According to r²SCAN+rVV10, NbAl31Sb8As24 (space group R3m) (remark: the magnetic order is undecided) has a net magnetic moment μ of 0.03 μB per atom.
According to HSE06, Li2SnTeO6 (space group Pnn2) has a theoretical Eg^dir of 4.28 eV. Experiment gives Li2SnTeO6 (Pnn2) a band gap of 4.0 eV.
At the r2SCAN level, Rh4Ge (space group Cmmm) (remark: the magnetic order is undecided) shows a maximum local moment m_max of 0.57 μB, a magnetisation μ0M of 0.33 T, a modulus of the electron spin polarization P(EF) of 19 % and an energy of the lowest non-ferromagnetic order relative to the ferromagnetic state of 3 meV per magnetic atom.
At the r2SCAN level, HoTa3O9 (space group P2_1/m) (gap: HSE06, wavelength: 589, thickness: 500) (remark: 4f levels left out) shows a theoretical Kane energy EP of the lowest direct interband transition of 1.23 eV.
According to r²SCANh, Ag15CuAl16Se8S24 (space group P1) has an E_f of -0.91 eV atom⁻¹.
At the HSE06, as a correction to r²SCAN+rVV10 level, the (10-10) surface of La3CuSiS7 (space group P63) shows a HSE06 ionization potential of the most stable surface of 6.06 eV and an E_vac − EC (HSE06) of 3.41 eV.
According to PBEsol, Y2NiGaSn5 (space group Amm2) has a crystallographic density Dx of 7.19 g/cc, an energy above the convex hull of competing phases of 57 meV per atom and a DOS at EF of 0.39 per eV per atom.
According to r²SCAN, against HSE06's band edges, a P interstitial (P(i)) in ordered CuGa0.5Al0.5S2 (space group I-4) has a donor ionisation energy (EC − ED) of 1.73 eV, an acceptor ionisation energy (EA − EV) of 1.53 eV and a distance of the deepest charge transition level from the closer band edge of 1.07 eV.
At the r2SCAN level, Tb3Co2Ge4 (space group C2/m) shows an E_f of -0.74 eV atom⁻¹.
At the r2SCAN level, scheelite-type hafnium silicate (space group I4_1/a) shows a shear modulus G of 123 GPa and a Young's modulus (Y) of 319 GPa. Experimentally, HfSiO4 (I41/amd) has a Young's modulus of 297 GPa (powder, nanoindentation).
At the HSE06 with spin-orbit coupling where it matters, at 300 K level, AgZn2InTe4 (space group I-4) (carriers: holes) shows a valence-band DOS effective mass md* from HSE06 of 0.65 mₑ.
At the r2SCAN level, Y3RuGa3 (space group C2/m) shows an average volume per atom of 21.9 Å³ per atom.
At the HSE06 level, Lu2Se2S (space group R-3m) shows a theoretical Eg^dir of 2.84 eV and a theoretical Eg (with SOC) of 2.18 eV.
According to r2SCAN, Hf2TiN2 (space group C2/m) has an average volume per atom of 13.0 Å³ per atom.
At the r2SCAN level, B11 TiCu shows a crystallographic density Dx of 6.56 g/cc, an energy above the convex hull of competing phases of -10 meV per atom, an atomisation energy per atom of 4.42 eV atom⁻¹ and a DOS at EF of 0.58 per eV per atom. In the lab, TiCu (amorphous) shows a density of 6.25 g/cm³.
At the r2SCAN level, RbNaO (space group P4/nmm) shows a shear modulus G of 18 GPa and a Young's modulus (Y) of 47 GPa.
At the r2SCAN level, Sr7Os4O19 (space group C2/m) shows a bulk modulus of 114 GPa.
According to r2SCAN, BaGeN2 (space group Cmce) has a shear modulus G of 28 GPa and a Young's modulus (Y) of 77 GPa.
According to r²SCAN+rVV10, LiMn2I6 (space group P-31m) has an E_f of -0.83 eV atom⁻¹.
According to r2SCAN, the (132) facet of magnesium metasilicate post-perovskite has an E_surf of 0.95 J/m2.
According to r²SCAN+rVV10, the (10-12) facet of α-thallium has an E_surf of 0.53 J/m2. When Tl (phase not stated) is measured, the mean surface energy is 0.562 J/m² (525 to 559 K).
At the r²SCAN+D4 level, the (11-1) facet of AgHgBr3 (space group P2_1/m) (remark: may be polar) shows an E_surf of 0.25 J/m2.
At the r2SCAN level, the (110) surface of Fe2IrGa (space group F-43m) shows a workfunction of 4.80 eV.
At the r2SCAN level, RbInTe2 (space group I4/mcm) shows an average volume per atom of 37.4 Å³ per atom.
According to RPA, on RPBE's structures, the (001) surface of Ti2Pd9Tl (space group P4/mmm) has a RPA adsorption energy of H of -0.53 eV.
According to r2SCAN, Th5NiBi3 (space group P63/mcm) has a crystallographic density Dx of 11.68 g/cc, an energy above the convex hull of competing phases of -22 meV per atom, an atomisation energy per atom of 5.19 eV atom⁻¹ and a DOS at EF of 0.93 per eV per atom.
At the HSE06 level, Cu2ZnIn2S5 (space group Cm) shows a theoretical E_gap of 1.20 eV.
At the r²SCAN+rVV10 level, a neutral Ag vacancy defect (VAg) in AgIn3As2Se2 (space group P-4m2) (Ag-rich conditions) shows an E_f of 0.77 eV.
According to PBEsol, the (010) surface of Th5AsSe4 (space group Immm) has a workfunction of 2.75 eV.
At the the study of adsorption in the RPA (on RPBE's orbitals and structures) level, the (0001) facet of Sr2IrSi (space group R3m) shows a RPA energy of atop CO relative to its most stable non-atop site of 0.41 eV.
According to r2SCAN, AcRh2In2 (space group P4/nmm) has a net magnetic moment μ of 0.00 μB per atom.
According to RPBE, the (116) facet of MnPt2 (space group I4_1/amd) has an Ead of H using RPBE of -0.39 eV, an E_ads of CH3 (RPBE) of 0.69 eV and a RPBE ΔΔE_ads (H − CH3) of -1.08 eV.